First-principles data

Within PBE+D3, ordered In<sub>0.5</sub>Ga<sub>0.5</sub>Sb (space group P3m1, trigonal) (under biaxial strain of -1% in the (0001) plane) is found to have a calculated energy gap of 0.00 eV. Experiment gives unstrained In0.5Ga0.5Sb (alloy, F-43m) a band gap of 0.34 eV. Mg<sub>3</sub>Pt<sub>3</sub>As<sub>4</sub> (space group P-43m, cubic) was studied in PW91, where its calculated energy gap equals 0.00 eV. YScO<sub>3</sub> (yttrium scandate) (space group P3m1, trigonal) was studied in WC, where its calculated energy gap equals 3.61 eV. In the lab, YScO3 (phase not stated) shows a band gap of 5.8 eV (film, co-sputtered on Ge). Within DFT (PBEsol), InCu<sub>7</sub>O<sub>4</sub> (space group C2/m, monoclinic) is found to have a calculated energy gap of 0.47 eV. Within PBE+D3(BJ), Mg<sub>3</sub>Zn<sub>4</sub>O<sub>7</sub> (space group Cm, monoclinic) (ordered Cm structure with 48% unlike-atom pairs) is found to have a calculated energy gap of 1.65 eV. W<sub>2</sub>TiReS<sub>8</sub> (space group P3m1, trigonal) (-2% uniaxial strain parallel to [11-20]) was studied in DFT (PBEsol), where its calculated energy gap equals 0.00 eV. ZrTiTa2Ir4Si4 (space group Pm) was studied in DFT (PBE), where its calculated energy gap equals 0.00 eV. Be (beryllium) (space group P6<sub>3</sub>/mmc, hexagonal) (under biaxial strain of -1.6% in the (0001) plane) was studied in DFT (PBEsol), where its calculated energy gap equals 0.00 eV. Measurements on unstrained Be (P63/mmc) find a band gap of 0 eV (a metal, no gap).